Formula  Space group  Theory  Cell volume per atom [Å3/atom]  measured
ScAg2  I4/mmm, no. 139  revPBE  19.6  -
CsYHgSe3  Cmcm, no. 63  DFT (r2SCAN)  31.9  volume 30.65 Å³/atom (153 K, diffraction)
Ba3Bi2TeO9  P-3c1  vdW-DF-cx  16.4  volume 16.41 Å³/atom (diffraction)
rock-salt AgBr  Fm-3m  HSE06+D3  23.2  volume 24.04 Å³/atom (diffraction)
BaMnF4  Cmc2_1, no. 36  r²SCAN+rVV10  15.5  volume 15.93 Å³/atom (245 K, diffraction)
W  Im-3m  r²SCAN+rVV10  15.8  volume 15.85 Å³/atom (diffraction)
cubic Rb2TeI6  -  revTPSS  45.5  -
monoclinic WO2  P21/c  hybrid DFT (HSE06)  11.0  volume 11.09 Å³/atom (diffraction)
Ca3Cr2Si3O12 garnet  -  SCAN  10.7  volume 10.79 Å³/atom (diffraction)
cubic Laves phase LuAl2  Fd-3m  AM05  18.9  -
strontianite (SrCO3)  Pnma, no. 62  optB86b-vdW  12.8  volume 12.76 Å³/atom (diffraction)
tetragonal BiOCl  P4/nmm, no. 129  MS2  19.0  volume 18.59 Å³/atom (diffraction)